Simulation summary

We ran HSE06@PBE on Cd2SeTe in Pmn21 (+2.25% shear strain between [001] and [100]) and found that its theoretical E_gap is 1.0 eV.
When TaTiRu3Co3 in P4mm (-1% biaxial strain in the (001) plane) is calculated with r²SCAN, the cell volume per atom is 13 A^3/atom.
When Rb2Pd3Te4 in Fddd (+3% uniaxial strain along [100], other dimensions held) is calculated with PBE, the ⟨d_NN⟩ is 2.949 Å, the shortest Te–X distance (X in the first shell) is 2.653 Å and the d_max from Te to its first coordination shell is 2.663 Å.
We ran LDA (VWN) on chalcopyrite MgSiN₂ and found that its theoretical E_gap is 3.4 eV. Experiment gives MgSiN2 (Pna21) a band gap of 5.6 eV (X-ray emission and absorption).
We ran PBE on VSi in Amm2 (+1% uniaxial strain along [001]) and found that its a is 3.886 Å, its unit-cell edge length b is 2.968 Å, its c-axis length is 4.596 Å, its ρ_calc is 4.952 g/cm^3, its ⟨d_NN⟩ is 2.533 Å and its shortest Si–X distance (X in the first shell) is 2.533 Å.
When Ga₄Cl₇ in R3̄m is calculated with PET-OMAD-S (machine-learned potential), the wavenumber of the lowest-lying optical phonon at the Brillouin zone centre (negative if imaginary) is -36.30 cm-1.
We ran r²SCAN on a freestanding sheet of PtSe₂ (-0.5% uniaxial strain in its plane, at right angles to a shortest lattice vector) and found that its ionization potential (IP) is 5.9 eV.
When HgZnS₂ in P3m1 (on the lattice of HgZnSe2) is calculated with PBE0, the theoretical E_gap is 1.8 eV.
When ZnNi₃O₄ in R3̄m (-1% biaxial strain in the (0001) plane) is calculated with PBEsol, the a is 5.832 Å, the c-axis length is 7.272 Å, the ρ_calc is 7.105 g/cm^3, the ⟨d_NN⟩ is 2.074 Å, the shortest Ni–X distance (X in the first shell) is 2.074 Å and the d_max from Ni to its first coordination shell is 2.074 Å.
We ran PBE on Si₂CGe in R3m (-1% biaxial strain in the (0001) plane) and found that its density of electronic states g(E) within roughly 0.2 eV on either side of the Fermi level is 0.219 states/eV per atom and its half-trace of the in-plane stress tensor (compression negative) is -0.781 GPa.
When GaAlAs₂ in P3m1 is calculated with MS2, the m_e* is 0.09 m0.
We ran PBE on NiAs-type PtSn in P63/mmc and found that its cell volume per atom is 21 A^3/atom. In experiments on PtSn (P63/mmc), the volume is 19.81 Å³/atom (diffraction).
We ran GLLB-SC on Ag₅PS₄Cl₂ in Amm2 and found that its m_e* is 0.25 m0.
When PbBi6S10 in R-3m is calculated with LDA, the ΔE_f is -0.5 eV atom⁻¹.
When GaBNP in P-6m2 (on the lattice of AlBNP) is calculated with B3LYP, the theoretical minimum vertical band gap is 1.198 eV.
When monoclinic GaAlO3 in C2/m (-3% biaxial strain in the (001) plane) is calculated with HSE06@PBE, the theoretical minimum vertical band gap is 5.791 eV. Experimentally, GaAlO3 (alloy, R-3c) has a band gap of 6.45 eV (film, XPS energy-loss onset).
We ran PBE on delafossite AgTaN2 in R-3m (-1% biaxial strain in the (0001) plane) and found that its hole effective mass (harmonic mean over directions) is 0.337 m0, its strain-induced change in total energy is 3.483 meV per atom and its half-trace of the in-plane stress tensor (compression negative) is -3.981 GPa.
When a freestanding sheet of ZnSiS₃ (on the lattice of CdSiS3) is calculated with HSE06, the theoretical E_gap is 0.0 eV.
We ran PBEsol on GdOBr in P4/nmm and found that its magnetic moment per atom is 2.3 Bohr magnetons per atom.
When a freestanding sheet of Pb₂SSe is calculated with PBE (remark: doubtful), the electron affinity is 3.0 eV.
When rhombohedral Sb (-1% biaxial strain in the (10-10) plane) is calculated with PBE (remark: doubtful), the density of electronic states g(E) within roughly 0.2 eV on either side of the Fermi level is 0.064 states/eV per atom.
We ran PBE on BaCuFeAs₂ in F222 and found that its ΔE_f is -0.5 eV atom⁻¹.
We ran rVV10 on ZrPdS4 in P2/m and found that its bulk modulus K is 40 GPa.
We ran MACE-MPA-0+D3(BJ) (machine-learned potential) on Al₂AsSb in R3m (+1.6% biaxial strain in the (10-10) plane) and found that its wavenumber of the lowest-lying optical phonon at the Brillouin zone centre (negative if imaginary) is 60.67 cm-1.